First-principles data

InGaN2 (P3m1) was studied in HSE06@PBE, where its computed lowest direct band-gap energy E_dir equals 1.323 eV. In experiments on In0.5Ga0.5N (alloy, wurtzite, P63mc), the band gap is 1.75 eV (film, 295 K, optical absorption).
ordered Sn0.25Si0.75 (P3m1, #156) was studied in revPBE (remark: doubtful: the gap is so narrow that the bands may be crossed or inverted), where its computed lowest direct band-gap energy E_dir equals 0.075 eV.
Within PBEsol, magnesium metasilicate (Imm2, #44) (relaxed from the Imm2 structure) is found to have a computed lowest direct band-gap energy E_dir of 4.557 eV. Experiment gives MgSiO3 (enstatite, Pbca) a band gap of 8.8 eV (300 K, normal-incidence specular reflectance).
Within PBEsol, ordered Hg0.5Zn0.5S (P3m1, #156) (+2% uniaxial strain parallel to [11-20]) is found to have a computed lowest direct band-gap energy E_dir of 0.159 eV.
ordered SnGe0.5Si1.5N4 (Pm, #6) was studied in HSE06@PBE, where its computed lowest direct band-gap energy E_dir equals 3.282 eV.
Within HSE06@PBE, CsCl-type rubidium chloride (+1% biaxial strain parallel to (110)) is found to have a computed lowest direct band-gap energy E_dir of 6.451 eV. As measured, unstrained RbCl (Fm-3m) has a band gap of 8.3 eV.
GaAl2As3 (gallium aluminum arsenide) (P3m1, #156) was studied in GW (G0W0@PBE), where its computed lowest direct band-gap energy E_dir equals 1.947 eV.
Within PBE0@PBE, h-boron nitride (P6_3/mmc, #194) (+1.2% biaxial strain parallel to (0001)) is found to have a computed lowest direct band-gap energy E_dir of 5.461 eV. In experiments on BN (hexagonal layered, P63/mmc), the smallest direct gap is 6.36 eV (film, 300 K, photocurrent excitation spectroscopy).
Within PBE0@PBE, Al2ZrO5 (aluminum zirconium oxide) (Cmcm, #63) (shear strain of +1.12% between the [100] and [001] directions) is found to have a computed lowest direct band-gap energy E_dir of 7.681 eV.
copper(I) oxide (Pn-3m, #224) was studied in GW (G0W0@LDA), where its computed lowest direct band-gap energy E_dir equals 1.302 eV. In experiments on it, the band gap is 2.1 eV (cuprite).
Within PBE, ordered Ga0.5Al0.5N (Pm, #6) is found to have a computed lowest direct band-gap energy E_dir of 2.736 eV.
Cu2InScO4 (copper indium scandium oxide) (P2/m, #10) (with the lattice vectors of Cu2InAlO4) was studied in PBE0, where its computed lowest direct band-gap energy E_dir equals 4.001 eV.
Within HSE06@PBE, K2Zn6O7 (potassium zinc oxide) (P4_2/mnm, #136) (-0.8% biaxial strain parallel to (001)) is found to have a computed lowest direct band-gap energy E_dir of 2.596 eV.
Within HSE06@PBE, MgSnO2 (magnesium tin oxide) (Imma, #74) is found to have a computed lowest direct band-gap energy E_dir of 2.527 eV.
Within GW (G0W0@PBE), lanthanum yttrium oxide (P-3m1, #164) is found to have a computed lowest direct band-gap energy E_dir of 5.787 eV.
Within PBE, Ba3Zr2SnO9 (barium zirconium tin oxide) (Cmmm, #65) (external pressure of 10 GPa) is found to have a computed lowest direct band-gap energy E_dir of 3.997 eV.
Ge4N4OS (Cm, #8) (-2% uniaxial strain parallel to [010]) was studied in LDA, where its computed lowest direct band-gap energy E_dir equals 2.817 eV.
Within HSE06, ordered Hf0.25Zr0.75O2 (C222, #21) is found to have a computed lowest direct band-gap energy E_dir of 5.699 eV.
A two-dimensional crystal of ScSbSe2Te (in-plane εxx = εyy = +2%) was studied in PW91, where its computed lowest direct band-gap energy E_dir equals 1.256 eV.
ordered GaSb0.25As0.75 (P-43m, #215) was studied in PBEsol (remark: doubtful: the gap is so narrow that the bands may be crossed or inverted), where its computed lowest direct band-gap energy E_dir equals 0.101 eV. In experiments on GaSb0.25As0.75 (alloy, F-43m), the band gap is 1.08 eV (film, 300 K, photoemission).
2H-SiC (P63mc) (-2% biaxial strain in the (0001) plane) was studied in GW (G0W0@PBE), where its computed lowest direct band-gap energy E_dir equals 5.266 eV. Experimentally, unstrained SiC (3C, F-43m) has a smallest direct gap of 6.0 eV (298 K).
ordered SrZr0.5Ti0.5O3 (Amm2, #38) was studied in PW91, where its computed lowest direct band-gap energy E_dir equals 3.148 eV.
Within GW (G0W0@PBE), lanthana (P-3m1, #164) is found to have a computed lowest direct band-gap energy E_dir of 5.727 eV. Experiment gives La2O3 (C-form, Ia-3) an optical gap of 5.6 eV (film, onset of strong absorption, UV absorption edge).
Within HSE06@PBE, SrGe2O5 (P-1, #2) is found to have a computed lowest direct band-gap energy E_dir of 4.266 eV.